CdSnO2 in P-6m2 / rVV10 / theoretical band gap: 0.00 eV
ZrSiS in P4/nmm, +0.8% uniaxial strain along [100] / PET-MAD-S 1.6 (machine-learned potential) / lowest optical phonon at the zone centre (negative if imaginary): 131.5 cm⁻¹
MgNiO2 in C2/m / r²SCAN+rVV10 / largest spin moment on one atom: 1.669 μB
Cd2SeS in P-4m2, -0.75% biaxial strain in the (001) plane / HSEsol / theoretical band gap: 1.54 eV
orthorhombic platinum silicide / PET-OMat-S (machine-learned potential) / lowest optical phonon at the zone centre (negative if imaginary): -36.48 cm⁻¹
ZrSiC2 in P63mc / PET-OMAD-S (machine-learned potential) / elastic constant C44: 30.25 GPa / Poisson's ratio (Hill average): 0.343 / longitudinal speed of sound in a polycrystal: 7.231 km/s / transverse speed of sound in a polycrystal: 3.536 km/s / elastic Debye temperature: 499.9 K
LiRh2Si2 in #127 / PW91 / formation energy: -0.74 eV per atom
Cd3Ga2SnO8 in #8 / r²SCAN+rVV10 (remark: doubtful) / hole mass (harmonic mean over directions): 2.109 m_e
ordered InP0.5As0.5 in #156 / PBE (remark: without LO-TO splitting) / highest zone-center phonon frequency: 307 cm⁻¹
YNi4Al in #187 / SevenNet-0 (machine-learned potential) / shear modulus (Hill average): 59.99 GPa / Young's modulus (Hill average): 157.0 GPa / elastic constant C11: 200.3 GPa / elastic constant C12: 98.51 GPa / elastic constant C13: 97.04 GPa / elastic constant C33: 247.6 GPa
InGa2AlSe6 in R3 / LDA (remark: doubtful: it includes the strain energy of another functional's geometry) / formation energy: -0.52 eV per atom
SnO2 (tin dioxide) in #154 / PBE / energy relative to the rutile structure: 314.9 meV/atom
CrPt2CoO4 in #12, (001)-plane biaxial strain: +1.5%, cell clamped out of plane / PBEsol (remark: doubtful) / density of states within about 0.2 eV of the Fermi level: 0.218 states/eV per atom / spin polarisation near the Fermi level: -2.13 % / largest spin moment on one atom: 2.669 μB / energy relative to the unstrained cell: 8.894 meV/atom
tetragonal PTO, +1% uniaxial deformation along [001] / PET-MAD-S 1.6 (machine-learned potential) / volume: 13.1 Å³ per atom [measured: unstrained PbTiO3 (P4mm): volume = 12.62 Å³/atom (298 K, diffraction)]
SrCeO3 (strontium cerate) in #156, (0001) in-plane biaxial strain of +0.8% / PBE (remark: without LO-TO splitting) / highest zone-center phonon frequency: 496 cm⁻¹
WPtS4 in #10, at 0.5 gigapascals / optB86b-vdW / density of states within about 0.2 eV of the Fermi level: 0.459 states/eV per atom